First-principles data

Compound & Space group & System & Method & Result & experimental value \\
\hline
HfSiO4 & I-4m2 & +0.75% isotropic strain within the (001) plane & RPBE & strain energy 1.169 meV atom⁻¹; average in-plane stress (σ_xx + σ_yy)/2 (tensile > 0) 2.031 GPa & - \\
tetragonal perovskite KNbO3 & - & - & MS2 & formation energy per atom -2.55 eV atom⁻¹ & KNbO3 (orthorhombic perovskite, Amm2): formation enthalpy = -1336 kJ/mol (powder, 298 K, oxide melt solution calorimetry with thermochemical cycle) \\
LiGaSSe & I212121 & - & PBE & polycrystalline shear wave velocity 2.379 km/s; elastic Debye temperature θ_D 280.2 K & - \\
lead zirconium titanium oxide Pb3Zr2TiO9 & Pm & -2% isotropic strain within the (001) plane & PBEsol & mean atomic volume 13.7 Å^3/atom & - \\